r2SCAN0 run on chalcopyrite copper indium sulfide in #122, using the r²SCAN-relaxed structure finished: calculated least direct gap = 2.06 eV [experiment: band gap = 1.5 eV (chalcopyrite)]
vdW-DF3-opt2 run on orthorhombic silicon disulfide finished: calculated band gap = 2.50 eV
r2SCANh run on orthorhombic cesium yttrium mercury selenide CsYHgSe₃ in #63 finished: calculated least direct gap = 2.42 eV [experiment: band gap = 2.54 eV (orthorhombic, single crystal, (001) face, measured on (001) crystal face)]
revPBE run on monoclinic thallium(I) telluride (Tl₂Te) in #15 (remark: it relaxed far from the starting structure) finished: formation energy = -0.34 eV/atom [experiment: formation enthalpy = -19.2 kcal/mol (298 K)]
r2SCAN+D3 run on rhombohedral cesium iodate (CsIO₃) in #160 finished: lattice constant a = 6.581 Å, lattice constant c = 8.024 Å [experiment: a = 6.605, c = 8.087 Å (296 K, diffraction)]
BEEF-vdW run on stibnite antimony trisulfide in #62 finished: bulk modulus = 17 GPa [experiment: bulk modulus = 26.9 GPa (pressure-volume equation of state)]
vdW-DF2 run on PbHfO3 in Pbam finished: formation energy = -2.85 eV/atom
r2SCAN0 run on orthorhombic calcium manganese oxide CaMn₂O₄ in #57 finished: lattice constant a = 3.139 Å, lattice constant b = 9.929 Å, lattice constant c = 9.636 Å [experiment: a = 3.155, b = 9.988, c = 9.677 Å (293 K, diffraction, on the paper's own axes)]
PBE run on monoclinic gallium(III) sulfide finished: formation energy = -0.67 eV/atom [experiment: formation enthalpy = -516.3 kJ/mol (298 K)]
r2SCANh run on cubic Laves phase Rh₂Sm finished: volume = 17.8 Å³/atom [experiment: volume = 17.61 Å³/atom (diffraction)]
vdW-DF2 run on cubic zinc chromite (ZnCr₂O₄) in #227 finished: isotropic shear modulus = 68.6 GPa, isotropic Young's modulus = 180 GPa, isotropic Poisson's ratio = 0.313, elastic constant C11 = 235 GPa, elastic constant C12 = 123 GPa, elastic constant C13 = 123 GPa
rev-vdW-DF2 run on ilmenite iron(II) titanate in #148 finished: isotropic shear modulus = 56.1 GPa, isotropic Young's modulus = 153 GPa, isotropic Poisson's ratio = 0.366, elastic constant C11 = 317 GPa, elastic constant C12 = 166 GPa, elastic constant C13 = 130 GPa